{"formula": "MnSr₂O₂Cl₂", "sg": "#139", "case": "uniaxial strain ∥ [001]: -1.6%", "xc": "r2SCAN meta-GGA", "total magnetic moment per atom [Bohr magnetons per atom]": 0.71}
{"formula": "In₂Cu₂AuPdZr₂", "sg": "#115", "xc": "revTPSS", "atomic volume [Å^3/atom]": 17.2}
{"formula": "Sb4Se3", "sg": "Pnma", "case": "at 1 GPa", "xc": "mBJ", "computed lowest direct band-gap energy E_dir [eV]": 1.225}
{"formula": "Ga4Al2P5Sb", "sg": "P3m1", "case": "on the lattice of Ga4Al2As5Sb", "xc": "DFT (PBEsol)", "minimum optical phonon frequency ω_min at the Γ point (imaginary modes negative) [cm⁻¹]": 41.97}
{"formula": "FeAuO₂", "sg": "#166", "xc": "DFT (PBEsol)", "remark": "doubtful: it relaxed to a cell whose proportions differ from the given one's by over 8%", "total magnetic moment per atom [Bohr magnetons per atom]": 0.26}
{"formula": "Sr₆GeO₈", "sg": "#225", "xc": "vdW-DF", "average electron effective mass [m_0]": 0.43}
{"formula": "Cs₂AsF₅", "sg": "#107", "xc": "HSE06 hybrid DFT", "minimum optical phonon frequency ω_min at the Γ point (imaginary modes negative) [cm⁻¹]": 46.57}
{"formula": "LaCdAsO", "sg": "P4/nmm", "case": "on the lattice of LaZnAsO", "xc": "DFT (PBEsol)", "remark": "without LO-TO splitting", "top zone-centre optical mode [cm⁻¹]": 430}
{"formula": "GaW₂Ta", "sg": "#123", "xc": "PET-OMAD-S (machine-learned potential)", "Voigt–Reuss–Hill shear modulus [GPa]": 90.09, "aggregate Young's modulus Y (VRH) [GPa]": 238.7, "elastic stiffness c11 [GPa]": 298.9, "elastic stiffness c12 [GPa]": 209.4, "elastic stiffness c13 [GPa]": 152.7, "elastic stiffness c33 [GPa]": 418.6}
{"formula": "NbYSe₄", "sg": "#15", "xc": "r2SCAN meta-GGA", "formation energy [eV/atom]": -1.30}
{"formula": "Ni₂Cu₂AsP", "sg": "#99", "xc": "DFT (PBEsol)", "DOS within ~0.2 eV of EF [states/eV per atom]": 0.647, "elastic stiffness c11 [GPa]": 210.1, "elastic stiffness c12 [GPa]": 105.5, "elastic stiffness c13 [GPa]": 127.7, "elastic stiffness c33 [GPa]": 286.7, "elastic stiffness c44 [GPa]": -2.53}
{"formula": "CdPb₂SSe₂", "sg": "#44", "xc": "HISS", "computed lowest direct band-gap energy E_dir [eV]": 1.823}
{"formula": "K2GeClBr3", "sg": "Immm", "case": "on the lattice of Rb2GeClBr3", "xc": "r2SCAN meta-GGA", "minimum optical phonon frequency ω_min at the Γ point (imaginary modes negative) [cm⁻¹]": -130.0}
{"formula": "Ta₂TiBaO₈", "sg": "#12", "xc": "MS0", "remark": "doubtful: it includes the strain energy of another functional's geometry", "formation energy [eV/atom]": -3.08}
{"formula": "HgZn4Te5", "sg": "I-4m2", "xc": "HSE06 hybrid DFT", "minimum optical phonon frequency ω_min at the Γ point (imaginary modes negative) [cm⁻¹]": 27.70}
{"formula": "Al₂AgLiSe₃Te", "sg": "#1", "xc": "vdW-DF-cx", "formation energy [eV/atom]": -0.75}
{"formula": "SnTaTi₂", "sg": "#63", "xc": "HISS", "atomic volume [Å^3/atom]": 17.6}
{"formula": "CaHgF4", "sg": "P4/mmm", "xc": "HSE06 hybrid DFT", "computed VBM–CBM gap [eV]": 4.40}
{"formula": "SnCd₅S₄Se₂", "sg": "#164", "case": "using the Pb₅SnS₄Se₂ cell parameters", "xc": "PET-OMAD-S (machine-learned potential)", "remark": "without LO-TO splitting", "top zone-centre optical mode [cm⁻¹]": 172}
{"formula": "CdSnAsBi", "sg": "#24", "xc": "r2SCAN+SOC", "formation energy [eV/atom]": -0.04}
{"formula": "GaHg₂CuTeS₃", "sg": "#1", "xc": "HSE06 hybrid DFT", "computed VBM–CBM gap [eV]": 0.86}
{"formula": "NaPSe₃", "sg": "#12", "xc": "DFT (PBEsol)", "atomic volume [Å^3/atom]": 25.0}
{"formula": "Al₂Ni₃Y", "sg": "#65", "xc": "DFT (PBEsol)", "resistivity ρ at 300 K [μΩ cm]": 16.2}
{"formula": "Bi₂HfBa", "sg": "#166", "case": "+1% biaxial strain parallel to (0001)", "xc": "HSE06 hybrid DFT", "atomic volume [Å^3/atom]": 34.4}
{"formula": "Ga₂In₂N₃As", "sg": "#25", "xc": "HSE06 hybrid DFT", "DOS within ~0.2 eV of EF [states/eV per atom]": 0.083, "Voigt–Reuss–Hill shear modulus [GPa]": 53.58, "aggregate Young's modulus Y (VRH) [GPa]": 140.9, "Poisson's ratio νH in the Hill approximation": 0.315, "theoretical Vickers hardness (Hv, empirical model) [GPa]": 8.091, "polycrystalline longitudinal elastic wave velocity vl [km s⁻¹]": 5.574}
{"formula": "Bi₂OTe₂", "sg": "#12", "xc": "DFT (PBEsol)", "remark": "doubtful: it includes the strain energy of another functional's geometry", "formation energy [eV/atom]": -0.51}
{"formula": "AlInBeSe₄", "sg": "#82", "xc": "r2SCAN meta-GGA", "minimum optical phonon frequency ω_min at the Γ point (imaginary modes negative) [cm⁻¹]": 82.14, "Tr(κL)/3 at room temperature [W/(m·K)]": 8.282, "κph(300 K) perpendicular to the c axis [W/(m·K)]": 8.136, "κph ∥ c at room temperature [W/(m·K)]": 8.574, "κl,avg (300 K, no isotope scattering) [W/(m·K)]": 8.510}
{"formula": "YSc2InN", "sg": "P4/mmm", "case": "+0.75% uniaxial strain along [110]", "xc": "HSE06 hybrid DFT", "computed VBM–CBM gap [eV]": 0.00}
{"formula": "Y3PdAg2", "sg": "C2/m", "xc": "HSE06 hybrid DFT", "computed VBM–CBM gap [eV]": 0.00}
{"formula": "CuPt₇", "sg": "#225", "xc": "BEEF-vdW", "atomic volume [Å^3/atom]": 15.5, "experiment": "volume 14.77 Å³/atom (diffraction)"}
{"formula": "Ga₅CoLa", "sg": "#123", "xc": "HSE06 hybrid DFT", "atomic volume [Å^3/atom]": 18.4}
{"formula": "MgBe₃SeTe₃", "sg": "#160", "xc": "DD-RSH-CAM", "computed VBM–CBM gap [eV]": 2.75}